First-principles data

As measured, unstrained Pt3Fe (Pm-3m) has an ordered moment of 3.3 μB (for Fe). According to LDA (VWN), Pt3Fe in P4/mmm (+1.2% biaxial strain in the (001) plane) has a DOS within ~0.4 eV of EF of 1.016 states/eV per atom and a largest local magnetic moment (spin contribution) of 3.264 Bohr magnetons. As measured, unstrained InSb (F-43m) has a volume of 33.85 Å³/atom (diffraction). At the DFT-PBEsol level, indium(III) antimonide-I (under biaxial strain of +1% in the (111) plane) shows a mean atomic volume of 35.0 Å³ per atom. In the lab, Ni (Fm-3m) shows a bulk modulus of 190 GPa (adiabatic). According to optB86b-vdW, fcc nickel has a compression modulus of 212 GPa. At the DFT-PBE level, half-Heusler HfPtGe in F-43m shows a mean atomic volume of 19.6 Å³ per atom. According to PET-MAD-S 1.6 (machine-learned potential), CuIn4 in #12 (remark: doubtful: it relaxed to a cell whose proportions differ from the given one's by over 8%) has a mean atomic volume of 22.7 Å³ per atom. At the HSE06@PBE level, Hf2SiGe3N8 in #8 shows a calculated direct band gap of 2.356 eV. According to BLYP+D3, PbMg2SeTe2 in #44 (+2% uniaxial deformation along [010], cell otherwise fixed) (remark: doubtful) has an average electron effective mass of 0.36 m₀. According to r2SCAN+D3(BJ)-ATM, Mo4Se5Te3 in Pm (-1% biaxial strain in the (001) plane) has a mean atomic volume of 22.4 Å³ per atom. At the DFT-PBE level, PtPd3Si4 in #99 shows a crystallographic density Dx of 8.929 g/cm³, an average nearest-neighbor distance ⟨dNN⟩ of 2.466 angstrom, a length of lattice vector a of 3.406 angstrom, a c-axis lattice parameter of 10.05 angstrom and a ⟨dNN⟩ (Pd site, 10-fold coordination) of 2.705 angstrom. According to DFT-PBEsol, Sn2SiGeO8 in #1 (+1.6% biaxial strain parallel to (010), zero out-of-plane strain) has an E_strain of 1.564 meV atom⁻¹ and an avg. in-plane stress (+ = tension) of 0.863 GPa. According to MACE-MPA-0 (machine-learned potential), C7Sn in #8 has a lowest zone-center optical phonon frequency (negative if imaginary) of 84.61 1/cm. As measured, YPb2 (phase not stated) has a formation enthalpy of -111.7 kJ/mol (direct isoperibol calorimetry). At the revTPSS level, YPb2 in #191 (remark: doubtful: it includes the strain energy of another functional's geometry) shows an enthalpy of formation of -0.25 eV atom⁻¹.